NiPt [Pmma], P = 6 GPa by DFT-r2SCAN → net spin moment 0.66 μB per atom [measured: Ni0.5Pt0.5 (alloy, Fm-3m) at ambient pressure: saturation moment per atom = 0.22 μB (average moment per atom)]
AgMnAuAsTe4 [I-4] by DFT-HSE06 → net spin moment 0.50 μB per atom
Ti4CoAu8Al3 [P4/mmm], at 8 GPa by HLE17 → net spin moment 0.52 μB per atom
CrRuFeAl [F-43m] by TM → net spin moment 0.25 μB per atom
CrNbO3 [R-3c] by DFT (LDA) → net spin moment 0.90 μB per atom
MnFe3Ni12 [P4/mmm], +1% uniaxial strain along [110] by DFT-PBEsol → net spin moment 1.21 μB per atom
Np2Rh2Sn [P4/mbm], uniaxial strain ∥ [001]: +3% by DFT-r2SCAN → net spin moment 1.45 μB per atom
Hf2CoIn [P4/mmm], (110)-layered antiferromagnetic order by DFT-HSE06 → net spin moment 0.00 μB per atom
Pb2MnWO6 [Fm-3m] by DFT-HSE06 → net spin moment 0.50 μB per atom
La2Fe2O3S2 [I4/mmm], -2.4% uniaxial strain along [110] by DFT-PBEsol → net spin moment 0.80 μB per atom
FeWS2Se2 [C2/m], using the SnWS2Se2 cell parameters by HLE17 → net spin moment 0.63 μB per atom
Fe3Pd4 [C2/m] by BEEF-vdW → net spin moment 1.44 μB per atom